First-principles data

r2SCAN meta-GGA gives Mn substituting for Cu in HfPt6Cu in P4/mmm (1 in 4) (remark: doubtful) a cell spin magnetic moment of 4.389 μB.
HSE06 hybrid DFT gives a potassium atom occupying a barium lattice site in orthorhombic Ba₂Pd₃Ga₄Sn in C222, No. 21 (site fraction 1/6) (remark: doubtful: it includes the strain energy of another functional's geometry) a substitution energy of 1.53 eV.
r²SCAN+rVV10 gives a bismuth atom occupying an antimony lattice site in monoclinic Ba₂LaSbO₆ in C2/m, No. 12 (site fraction 1/4) a substitution energy of 2.77 eV.
HSEsol gives a (110)-oriented orthorhombic ScPd surface in Cmcm, No. 63 (film thickness 9.4 Å) a WF of 2.76 eV.
Experiment gives bulk WMoS4 (alloy, P63/mmc) a smallest direct gap of 1.85 eV (photoluminescence). rVV10 gives a sheet of WMoS4 in Cmm2 (3 layers) a theoretical minimum direct band gap of 1.608 eV.
optB88-vdW predicts that the (100) surface of Rb2CaCl2I2 in I4/mmm (5.3 Å film) has an ionization potential of 5.77 eV.
r2SCAN meta-GGA predicts that neutral titanium on the rhodium site in tetragonal Ti₂CrRh in P4/mmm, No. 123 (supercell size: 32 atoms) (remark: doubtful: the result may have an error that comes from the set-up or the analysis) has an average outward relaxation of the first-neighbor shell around the defect of 0.011 Å.
DFT-LDA predicts that monoclinic TlCuBiCl₆ in C2, No. 5 (remark: doubtful: the gap is so narrow that the bands may be inverted) has an electron effective mass m* of 1.58 m_0.